Simulation summary

Task: estimate the DFT (PBE) result for tetragonal Ba2ScTaO6 (P4/mmm).
Answer: G_Hill 92.39 GPa, isotropic Young's modulus in the Voigt–Reuss–Hill (VRH) scheme 228.3 GPa, elastic stiffness constant C11 297.6 GPa, elastic stiffness constant C12 84.28 GPa and elastic stiffness constant C13 76.07 GPa

Q: What does HSE06@PBE give for a nanosheet of In2Sb2S3Te2Se?
A: The calculated min. direct gap is 1.826 eV.

Task: estimate the DFT (r2SCAN) result for trigonal PdAu3Sn (P3m1).
Answer: atomic volume 19.7 A^3/atom

Q: What does PBE+D3(BJ) give for SbI2 (I4/mmm)?
A: The ρ_calc is 6.447 g/cc, the average nearest-neighbor distance is 3.294 Å, the unit cell dimension a is 3.740 Å, the unit-cell edge length c is 13.83 Å and the ⟨d⟩ from the Sb site to its 8 NNs is 3.294 Å.

Q: What does PBE+D3(BJ) give for trigonal WMoS3Se (P3m1) (biaxially strained by -1.5% in the (0001) plane, cell otherwise fixed)?
A: The average nearest-neighbor distance is 2.416 Å, the shortest W–neighbor distance in the first coordination shell is 2.396 Å and the longest W bond length in the first coordination shell is 2.517 Å.

Q: What does DFT (r2SCAN) give for CoPd2Pt (P2/m)?
A: The magnetization M is 0.75 μB/atom.

Q: What does PET-MAD-S 1.6+D3(BJ) (machine-learned potential) give for monoclinic Sn3GeSe8 (C2/m)?
A: The total energy with respect to the P-3m1-ordered phase is 0.048 meV/atom.

Q: What does PET-MAD-S 1.6 (machine-learned potential) give for hexagonal yttrium orthoscandate (P6_3/mmc) (+2.4% equibiaxial strain in (10-10))?
A: The atomic volume is 13.8 A^3/atom.

Q: What does DFT-LDA give for a nanosheet of HfSTe (ε_biax = -1% in plane)?
A: The work function φ is 5.02 eV.

Task: estimate the DFT (r2SCAN) result for monoclinic Co2PdNiGe4 (Pm).
Answer: electronic DOS in a window of about ±0.2 eV centered on the Fermi energy 0.365 states/eV per atom

Task: estimate the DFT (PBEsol) result for rhombohedral sodium niobium oxide (R3m) (-0.8% [0001] uniaxial strain) (remark: doubtful).
Answer: hole effective mass (harmonic mean over directions) 1.616 m₀

Q: What does SCAN give for hexagonal SiGe (P6_3mc) (-4.5% equibiaxial strain in (11-20))?
A: The atomic volume is 20.0 A^3/atom.

Task: estimate the DFT (PBE) result for Ga3InO6 (Cm).
Answer: calculated electronic band gap 1.32 eV
Experiment gives (In0.25Ga0.75)2O3 (alloy) a band gap of 4.55 eV (PLD film).

Q: What does PET-MAD-S 1.6 (machine-learned potential) give for rhombohedral VTaCSi (R3m) (-2% [0001] uniaxial strain)?
A: The strain energy is 4.691 meV/atom and the uniaxial stress (tension positive) is -5.850 GPa.

Task: estimate the MACE-MPA-0+D3(BJ) (machine-learned potential) result for As4S3Se3 (Cm) (-2.25% biaxial strain in the (100) plane).
Answer: strain energy 5.211 meV/atom and half-trace of the in-plane stress tensor (compression negative) -1.647 GPa

Task: estimate the DFT (PBEsol) result for trigonal AuAlTe2 (P-3m1) (remark: without LO-TO splitting).
Answer: highest Γ-point phonon frequency 229 cm^-1

Q: What does DFT-LDA give for hexagonal BaSrHf2S6 (P-6m2) (remark: doubtful: it includes the strain energy of another functional's geometry)?
A: The heat of formation is -1.85 eV/atom.

Task: estimate the HSE06@PBE result for monoclinic In2Al2BAs5 (Cm) (-2% equibiaxial strain in (001)).
Answer: calculated electronic band gap 1.09 eV

Task: estimate the WC result for LuYSc2O6 (P4/mmm).
Answer: calculated electronic band gap 2.48 eV

Task: estimate the DFT (PBEsol) result for rock-salt caesium chloride (remark: doubtful).
Answer: hole effective mass (harmonic mean over directions) 1.797 m₀

Task: estimate the DFT (PBEsol) result for tetragonal In3AlP4 (I-42m).
Answer: heat of formation -0.31 eV/atom

Task: estimate the DFT (PBEsol) result for trigonal ZrTa2C3 (P-3m1).
Answer: atomic volume 11.5 A^3/atom

Task: estimate the DFT (PBEsol) result for Na4TeO5 (P-1).
Answer: atomic volume 12.3 A^3/atom
Experimentally, it has a volume of 11.88 Å³/atom (diffraction).

Task: estimate the DFT (PBEsol) result for rhombohedral lithium indate (R-3m).
Answer: unit cell dimension a 3.176 Å, unit-cell edge length c 14.96 Å, ρ_calc 5.865 g/cc, average nearest-neighbor distance 2.206 Å, shortest Li–neighbor distance in the first coordination shell 2.240 Å and longest Li bond length in the first coordination shell 2.240 Å